{"formula": "nickel tungsten oxide NiWO4", "sg": "C2/m, #12", "xc": "r2SCAN meta-GGA", "calculated widest gap near the Fermi level [eV]": 2.529, "calculated gap between filled and empty levels [eV]": 2.529, "experimental value": "NiWO4 (monoclinic wolframite, P2/c): band gap = 3.0 eV (powder, 300 K, optical absorption)"}
{"formula": "PtGaSi", "case": "(101) film, about 10 Å thick (on the ordered crystal's own axes)", "xc": "HSE06 hybrid DFT", "remark": "doubtful", "density of states within about 0.2 eV of the Fermi level [states/eV per atom]": 0.397}